{"compound": "NbMnCu6Se8", "space_group": "F-43m", "method": "r²SCAN", "density [g/cm³]": 5.38, "energy above competing phases [meV/atom]": 18, "cohesive energy [eV/atom]": 3.81}
{"compound": "MoO3", "space_group": "Pbcn", "measured": "MoO3 (molybdite, Pnma): formation enthalpy -745.2 kJ/mol (298.15 K)", "method": "PBEsol", "formation energy [eV per atom]": -1.98}
{"compound": "Ir3Hf", "space_group": "Pm-3m", "system": "(111) face", "method": "r²SCAN", "surface energy [J/m²]": 2.67}
{"compound": "InAlO3", "space_group": "P63/mmc", "method": "r²SCAN", "formation energy [eV per atom]": -2.55}
{"compound": "TiHf2O6", "space_group": "C2/c", "system": "(301) face", "method": "r²SCAN", "surface energy [J/m²]": 1.28}
{"compound": "SrMg2Sb2", "space_group": "P-3m1", "measured": "density 4.2 g/cm³ (Al2CaSi2 type, X-ray density)", "method": "r2SCAN+rVV10", "density [g/cm³]": 4.20, "energy above competing phases [meV/atom]": -121, "cohesive energy [eV/atom]": 3.17}
{"compound": "Sc3BiTe2", "space_group": "Immm", "method": "the Boltzmann equation for a metal (on r2SCAN's electron-phonon coupling, with PBEsol's spin-orbit correction)", "mean free path of electrons at 300 K in r2SCAN, with any correction for spin-orbit coupling [nm]": 3.7, "phonon-limited resistivity at 300 K in r2SCAN, with any correction for spin-orbit coupling [μΩ cm]": 43.05, "resistivity at 300 K of a square wire 8 nm wide in r2SCAN, with any correction for spin-orbit coupling [μΩ cm]": 50.4, "Drude lifetime of the electrons at 300 K [fs]": 6.82, "ratio of the highest to the lowest resistivity by direction in r2SCAN, with any correction for spin-orbit coupling": 1.14, "phonon-limited resistivity at 300 K along the best direction in r2SCAN, with any correction for spin-orbit coupling [μΩ cm]": 40.66}
{"compound": "Nb2TaO6", "space_group": "P2_1/c", "method": "HSE06", "net magnetic moment [μB per atom]": 0.00}
{"compound": "InPd4Ge", "space_group": "Pmc2_1", "method": "r²SCAN", "net magnetic moment [μB per atom]": 0.00}
{"compound": "ScTbGe", "space_group": "I4/mmm", "method": "PBEsol", "bulk modulus [GPa]": 76}
{"compound": "Ta2Sr2O7", "space_group": "Fd-3m", "system": "(331) face", "method": "r²SCAN", "remark": "may be polar", "surface energy [J/m²]": 1.46}
{"compound": "GeTe2O6", "space_group": "P2_1/c", "method": "r²SCAN", "bulk modulus [GPa]": 39}
{"compound": "SnIn2Y", "space_group": "P4/mmm", "method": "r2SCAN+rVV10", "bulk modulus [GPa]": 65}
{"compound": "marcasite-type RuSb2", "measured": "band gap 0.29 eV (marcasite, single crystal, electrical resistivity)", "method": "HSE06", "calculated band gap [eV]": 0.49}
{"compound": "In2Bi4S9", "space_group": "P-3c1", "system": "(01-11) face", "method": "r2SCAN+rVV10", "remark": "perhaps lowered by a distortion", "surface energy [J/m²]": 0.41}
{"compound": "InSiTe3", "space_group": "P-31m", "method": "r2SCAN's bands fitted to HSE06's (with spin-orbit coupling)", "band gap of the bands used, in HSE06 with spin-orbit coupling [eV]": 0.81}
{"compound": "Nb3Si2", "space_group": "P4/mbm", "method": "r2SCAN+rVV10", "plasma frequency along a [eV]": 4.45, "plasma frequency along b [eV]": 4.45, "plasma frequency along c [eV]": 3.03, "highest plasma frequency of any direction [eV]": 4.45}
{"compound": "La4Te2I3", "space_group": "P-3m1", "system": "(0001) surface", "method": "r2SCAN+rVV10", "surface energy [J/m²]": 0.11}
{"compound": "CdMg2O3", "space_group": "P-3m1", "method": "r2SCAN0", "static dielectric constant": 12.2}
{"compound": "Mg4Te3S", "space_group": "Pmm2", "system": "(100) face", "method": "r²SCAN", "surface energy [J/m²]": 0.40}
{"compound": "In2Te5", "space_group": "C2/c", "method": "derived from a calculation of effective masses (r2SCAN on HSE06+D3's structure, without spin-orbit coupling)", "ratio of the heaviest to the lightest electron mass within the layers in r2SCAN": 1, "electron mass in the lightest direction within the layers in r2SCAN [mₑ]": 0.52}
{"compound": "NbCrBa2O6", "space_group": "P6_3/mmc", "method": "r2SCAN+U", "bulk modulus [GPa]": 149}
{"compound": "Sr2CoSe3O9", "space_group": "P-1", "method": "r2SCAN+U", "calculated least direct gap [eV]": 3.55}
{"compound": "VPtB", "space_group": "Cmcm", "method": "r²SCAN", "net magnetic moment [μB per atom]": 0.00}
{"compound": "Sc2Se3", "space_group": "Fddd", "system": "(001) face", "method": "r2SCAN+rVV10", "surface energy [J/m²]": 0.63}
{"compound": "Y5TlTe4", "space_group": "I4/m", "system": "(130) face", "method": "r²SCAN", "surface energy [J/m²]": 0.52}
{"compound": "AlFe6Ge", "space_group": "P4/mmm", "system": "(001) face", "method": "r²SCAN", "surface energy [J/m²]": 2.06}
{"compound": "Fe2CaCl8", "space_group": "C2/c", "method": "r2SCAN+U+rVV10", "largest atomic moment [μB]": 3.87, "magnetisation [T]": 0.00, "lead of parallel spins over the best other order [meV per magnetic atom]": -5}
{"compound": "In2AgSc", "space_group": "P4/mmm", "method": "r²SCAN", "volume [Å³ per atom]": 21.0}
{"compound": "Y3O4Br", "space_group": "Cmcm", "method": "r²SCAN", "density [g/cm³]": 4.93, "energy above competing phases [meV/atom]": 0, "cohesive energy [eV/atom]": 6.76}
{"compound": "ZnLuKTe3", "space_group": "Cmcm", "method": "r2SCAN+rVV10", "bulk modulus [GPa]": 25}
{"compound": "Ga2Sr3P4", "space_group": "C2/c", "method": "HSE06", "calculated least direct gap [eV]": 1.85}